Simulation summary

Calculations on VAu2 (space group Cmcm) with MS2 yield a volume of 16.2 Å³/atom. When VAu2 (Cmcm) is measured, the volume is 15.93 Å³/atom (diffraction).

With GGA-PBEsol, we obtain for C14 Laves phase NbFe2 a volume of 12.4 Å³/atom.

With GGA-PBE, we obtain for 1T-ZrSe2 a volume of 28.8 Å³/atom.

Calculations on orthorhombic Ag8SnSe6 (space group Pmn2_1) with vdW-DF-cx (remark: it relaxed far from the starting structure) yield a volume of 22.2 Å³/atom. In the lab, Ag8SnSe6 (Pmn21) shows a volume of 22.80 Å³/atom (diffraction).